First-principles data

formula	symmetry	method	remark	result	observed
Ba$_3$NiSb$_6$	No. 12	r²SCAN	-	density 5.85 g/cm³; energy above competing phases 134 meV/atom; cohesive energy 3.32 eV/atom; states at Fermi level 0.35 per eV per atom	-
orthorhombic yttrium orthoferrite	-	r2SCAN+U	-	volume 11.3 Å³/atom	volume 11.19 Å³/atom (diffraction)
Yb$_2$GaTaO$_6$	No. 14	PBE	-	density 9.67 g/cm³; energy above competing phases 3 meV/atom; cohesive energy 5.98 eV/atom	-
Si2O3(OH)2·3H2O	P1	r²SCAN	-	magnetic moment 0.00 μB/atom	-
HfZr$_2$Al	No. 123	r²SCAN	-	magnetic moment 0.00 μB/atom	-
diamond cubic Si	Fd-3m	r2SCAN+rVV10	-	magnetic moment 0.00 μB/atom	-
ZrMnIr$_2$	No. 225	PBEsol	-	volume 15.6 Å³/atom	-
NaBSe$_2$	No. 12	r²SCAN	-	volume 26.6 Å³/atom	-
Tl$_2$Hg$_3$S$_4$	No. 15	DD-r2SCANH with spin-orbit coupling	-	calculated band gap 2.44 eV	optical gap 2.05 eV (at an unstated temperature)
BaVO$_3$	No. 99	r2SCAN+U	-	magnetic moment 0.00 μB/atom	-
YAu$_4$	No. 87	r²SCAN	-	bulk modulus 124 GPa	-
TbCuSn	P63mc	r²SCAN	4f moments left out	magnetic moment 0.00 μB/atom	-